[rev-vdW-DF2] NaCuBi2O2S2 (P-4m2): atomic volume = 17.2 Å³ per atom
[MACE-MPA-0 (machine-learned potential)] V₃Cr₃Ge₂ (No. 155): atomic volume = 12.7 Å³ per atom
[PET-MAD-S 1.6 (machine-learned potential)] Hf6Co4Cu5Au (Amm2), at 8 GPa: atomic volume = 14.6 Å³ per atom
[GGA-PBEsol] AgLi2AsTe4 (I-42m): atomic volume = 29.2 Å³ per atom
[GGA-PBEsol] GaAl₂PAs₂ (No. 44), (100) plane strained biaxially by -1%: atomic volume = 21.7 Å³ per atom
[GGA-PBEsol] TlSnSbBr₆ (No. 149), (0001) plane strained biaxially by -2.4%: atomic volume = 36.6 Å³ per atom
[GGA-PBEsol] SrCaAg2AsP (P-3m1), +3% biaxial strain in the (0001) plane: atomic volume = 22.9 Å³ per atom
[r²SCAN] Ta₃Ru₃GeSi₂ (No. 189): atomic volume = 14.9 Å³ per atom
[GGA-PBEsol] Cr3Co (Pm-3n): atomic volume = 10.9 Å³ per atom
[PET-OMat-S+D3(BJ) (machine-learned potential)] C₁₄H₄S₁₂ (No. 2), (010) plane strained biaxially by -1.2%: atomic volume = 15.0 Å³ per atom; vs observed: unstrained C14H4S12 (P-1): volume 15.67 Å³/atom (292 K, diffraction)
[r²SCAN] TiNiAl₂ (No. 123): atomic volume = 13.8 Å³ per atom
[GFN1-xTB (tight binding)] Nb₂Pt₂S₆TeSe (No. 8): atomic volume = 16.8 Å³ per atom
[r²SCAN] Ca₂TiSe₄ (No. 65): atomic volume = 27.4 Å³ per atom
[r²SCAN] In₅Ga₃As₅Sb₃ (No. 160): atomic volume = 28.8 Å³ per atom
[MACE-MPA-0 (machine-learned potential)] Pb2P3O10 (Cm): atomic volume = 14.6 Å³ per atom
[r²SCAN] Al4SiC4 (P63mc), at 1.5 GPa: atomic volume = 11.1 Å³ per atom; vs observed: Al4SiC4 (P63mc) at ambient pressure: volume 11.20 Å³/atom (298 K, diffraction)
[PET-OMat-S (machine-learned potential)] Ti₆CoS₂ (No. 189): atomic volume = 14.5 Å³ per atom
[PET-OMat-S (machine-learned potential)] AgCuZnSnSe₄ (No. 5), ordered variant in C2: atomic volume = 25.5 Å³ per atom
[r²SCAN] SrMgCr₂O₈ (No. 119): atomic volume = 13.5 Å³ per atom
[GGA-PBEsol] BaIrGeO₆ (No. 149), (0001) plane strained biaxially by -1% (remark: doubtful): atomic volume = 14.3 Å³ per atom
[AM05] Pb₄CdSe₅ (No. 139): atomic volume = 27.6 Å³ per atom
[r²SCAN] Cs₂KVCl₆ (No. 225): atomic volume = 30.7 Å³ per atom
[GGA-PBEsol] Ba₂Al₂O₅ (No. 123): atomic volume = 13.1 Å³ per atom
[r2SCAN+rVV10] Hf2NbSe3Te3 (P3m1), +1% biaxial strain in the (0001) plane: atomic volume = 27.1 Å³ per atom